Simulation summary

Ba2Cu3S5 (space group Cmmm), +3% biaxial (001) strain at constant perpendicular cell length by HISS (remark: doubtful: it relaxed to a cell whose proportions differ from the given one's by over 8%) -> calculated bandgap 0.0 eV
Mg2CdZn2Te5 (space group R3m) by HISS -> calculated bandgap 2.5 eV
MoRuTaW (space group P4mm), constrained to the TiTaMoRu lattice by HSE06 -> calculated bandgap 0.0 eV
AsRh2SbTi2 (space group P-4m2) by r²SCAN -> calculated bandgap 0.9 eV
YZnNS (space group R-3m) by DD-RSH-CAM -> calculated bandgap 2.1 eV
OTi6 (space group P-31m), +1% [11-20] uniaxial strain by HISS -> calculated bandgap 0.0 eV
GeMo (space group Cmcm), constrained to the MoSi lattice by HSE06 -> calculated bandgap 0.0 eV
Ge7Si (space group P-4m2), -1% [110] uniaxial strain by rMGGAC (remark: doubtful: the run may have ended in a false, metastable or unconverged electronic or spin state) -> calculated bandgap 0.9 eV
Sn2Ge3SiN8 (space group R3m) by AM05 -> calculated bandgap 1.6 eV
AgCd2InS2Se2 (space group Fmm2), constrained to the NaCd2InSe2S2 lattice by HSE12 -> calculated bandgap 1.7 eV
YCuOSe (space group P4/nmm), at 5 GPa by PBEsol -> calculated bandgap 1.6 eV; vs expt.: YCuOSe (tetragonal layered LaCuOS-type, P4/nmm) at ambient pressure: band gap 2.58 eV (powder, diffuse reflectance)
Mg4PbS2Se2Te (space group Cm) by r²SCAN -> calculated bandgap 1.8 eV
LuO4W (space group P2/c), pressurized to 20 GPa by r²SCAN+SOC -> calculated bandgap 0.0 eV
Br3Cl3K2Te (space group Cm), constrained to the Rb2TeBr3Cl3 lattice by r²SCAN -> calculated bandgap 2.6 eV
Hg2AlGa3Se4 (space group Cm) by GW (G₀W₀@PBEsol) (remark: doubtful: the cells may differ in a second way, such as a distortion that only some of them made, so their differences needn't come from the stated change) -> calculated bandgap 1.9 eV
smithsonite (ZnCO3) (space group R-3c), at 6 GPa by r²SCAN -> calculated bandgap 4.5 eV
Ca3MgPAsI2 (space group Pm) by r²SCAN+rVV10 -> calculated bandgap 1.7 eV
Ag2AlBa (space group R-3m) by HSE06 -> calculated bandgap 0.0 eV
Sc2YAl2N5 (space group R3m), +3% biaxial strain in the (0001) plane, other dimensions held by PBEsol -> calculated bandgap 0.2 eV
BaMgO8S2 (space group R-3), (10-10) in-plane biaxial strain of -1.2% by HSE12 -> calculated bandgap 8.8 eV
YNi2Si2 (space group I4/mmm), -1% biaxial strain in the (110) plane by r²SCAN -> calculated bandgap 0.0 eV
BeS3Zn2 (space group Imm2) by r²SCAN -> calculated bandgap 3.5 eV
CaSn2 (space group P-3m1), +3% [11-20] uniaxial strain by optPBE-vdW -> calculated bandgap 0.0 eV
strontium hafnium selenide (SrHfSe3) (space group P-1), constrained to the BaHfSe3 lattice by PBEsol -> calculated bandgap 0.2 eV